1. Na3Gd(CO3)3 (Ama2): hybrid DFT (HSE06) computed band gap 6.8 eV
2. barium platinum bismuth nitride Ba2PtBiN (No. 123): hybrid DFT (HSE06) computed band gap 0.0 eV
3. cesium thallium uranium sulfide CsTl2U3S8 (No. 8): hybrid DFT (HSE06) computed band gap 1.5 eV
4. sodium holmium yttrium sulfide Na2HoYS4 (No. 10): hybrid DFT (HSE06) (remark: 4f levels left out) computed band gap 3.2 eV
5. Fr2NaI (P4/mmm): hybrid DFT (HSE06) computed band gap 0.0 eV
6. sodium protactinium uranium oxide NaPa2UO8 (No. 22): DFT (r2SCAN) computed band gap 1.0 eV
7. barium tin telluride BaSn4Te5 (No. 71): hybrid DFT (HSE06) computed band gap 0.8 eV
8. lithium zirconium fluoride Li3Zr4F19 (No. 2): hybrid DFT (HSE06) computed band gap 8.1 eV
9. yttrium copper germanide YCuGe (No. 194): hybrid DFT (HSE06) computed band gap 0.0 eV
10. gadolinium yttrium nitride Gd5YN6 (No. 12): hybrid DFT (HSE06) computed band gap 0.1 eV
11. Hf-Fe-Co-Sn compound HfFeCoSn (No. 216): DFT (r2SCAN) computed band gap 0.0 eV
12. BaS3 (barium trisulfide) (No. 41): hybrid DFT (HSE06) computed band gap 2.1 eV [measured: BaS3 (P-421m): band gap 2.51 eV (nanostructure, diffuse reflectance)]
13. gadolinium yttrium copper oxide GdYCu2O4 (No. 164): DFT (r2SCAN) computed band gap 3.0 eV
14. Rb3HoSc2Te6 (C2/m): hybrid DFT (HSE06) (remark: 4f levels left out) computed band gap 1.7 eV
15. sodium zinc oxide Na2Zn2O3 (No. 14): hybrid DFT (HSE06) computed band gap 2.7 eV
16. Sc3SbTe2 (Immm): hybrid DFT (HSE06) computed band gap 0.0 eV